Simulation summary

We ran r²SCAN on triclinic AgCs2P7 (space group P1, #1) and found that its calculated density is 2.61 g/cc, its formation energy ΔE_cp relative to the most competing phases is 61 meV atom⁻¹ and its cohesive energy is 3.13 eV atom⁻¹.
When CrVF6 (space group R-3) is calculated with HSE, the calculated minimum vertical gap between the valence and conduction bands is 3.72 eV.
We ran r2SCAN+U on LiCo2AlO4 (space group Pmn21) and found that its E_form is -2.1 eV atom⁻¹.
We ran r2SCAN+rVV10 on orthorhombic cobalt dihydroxide (space group Cmc21, #36) and found that its net magnetization is 0.0 μ_B/atom.
We ran r²SCAN on monoclinic calcium dicarbide-III and found that its calculated density is 2.20 g/cc and its cohesive energy is 5.91 eV atom⁻¹. In the lab, CaC2 (C2/m) shows a density of 2.17 g/cm³ (III, X-ray density).
When orthorhombic ZrPaN2 (space group Pnma, #62) is calculated with r²SCAN, the net magnetization is 0.0 μ_B/atom.
We ran r²SCAN on B2 ScZn (space group Pm-3m) and found that its calculated density is 4.96 g/cc, its formation energy ΔE_cp relative to the most competing phases is -56 meV atom⁻¹, its cohesive energy is 3.16 eV atom⁻¹ and its electronic DOS g(E_F) is 0.75 per eV per atom.
We ran GGA-PBE on monoclinic tungsten(IV) sulfide (space group Pm, #6) and found that its mean atomic volume is 22 Å³ per atom. Measurements on WS2 (R3m) find a volume of 17.74 Å³/atom (diffraction).